Task: estimate the r²SCAN result for tetragonal SrSnO3 (I4/mcm) (+3% biaxial strain in the (001) plane).
Answer: atomic volume 13.9 Å³/atom
As measured, unstrained SrSnO3 (Pnma) has a volume of 13.07 Å³/atom (diffraction).

Q: What does r2SCAN+D3(BJ) give for orthorhombic ScSCl (No. 59)?
A: The atomic volume is 22.9 Å³/atom.

Task: estimate the PET-OMat-S (machine-learned potential) result for rhombohedral Sc4Pt2PdLi (No. 166).
Answer: atomic volume 18.1 Å³/atom

Task: estimate the r²SCAN result for orthorhombic RuIrO4 (No. 65) (+1% uniaxial strain parallel to [010]).
Answer: atomic volume 10.7 Å³/atom

Q: What does GGA-PBEsol give for AlAsO4 (C2221) (-1% biaxial strain in the (001) plane)?
A: The atomic volume is 15.2 Å³/atom.
In experiments on unstrained AlAsO4 (P3121), the volume is 13.61 Å³/atom (173 K, diffraction).

Task: estimate the GGA-PBEsol result for rhombohedral ordered Ga0.2In0.6Al0.2N (No. 160).
Answer: atomic volume 13.6 Å³/atom

Task: estimate the r²SCAN result for rhombohedral ordered SnHgSe0.5Te1.5 (No. 166).
Answer: atomic volume 28.9 Å³/atom

Task: estimate the rVV10 result for monoclinic Te2SbAsCl2 (No. 8).
Answer: atomic volume 29.8 Å³/atom